Computed values

* D022 vanadium trialuminide in I4/mmm, Ir substitutional on vanadium (Ir<sub>V</sub>), substitution level 1/9: rev-vdW-DF2 mean density of states in a window of roughly ±0.4 eV centred on E<sub>F</sub> 0.319 states/eV per atom
* L12 TiCo<sub>3</sub>, Ni substitutional on Ti (Ni<sub>Ti</sub>), substitution level 1/8: r²SCAN (remark: doubtful) mean density of states in a window of roughly ±0.4 eV centred on E<sub>F</sub> 0.787 states/eV per atom, spin polarization P close to the Fermi level -87.60 %, net magnetic moment of the simulation cell (spin only) 25.95 μ_B, largest atomic spin magnetic moment 1.497 μ_B
* LiLa2FeO6 in R-3, Ru substituting for Fe, 1 in 4: r²SCAN (remark: not the ground state) a 5.484 Å, c-axis lattice parameter 13.17 Å, mean dopant–neighbour distance over the 6 closest atoms 1.937 Å, relative variation of the volume per atom 1.977 %
* GaAlO<sub>3</sub> in Cm, neutral Al vacancy (V<sub>Al</sub>) (site 3 of 3), 30-atom supercell: HISS computed largest energy gap near the Fermi level 2.634 eV, computed electronic gap between occupied and empty levels 2.389 eV, net magnetic moment of the simulation cell (spin only) 3 μ_B, largest atomic spin magnetic moment 0.764 μ_B; vs experimental value: GaAlO3 (alloy, R-3c): band gap 6.45 eV (film, XPS energy-loss onset)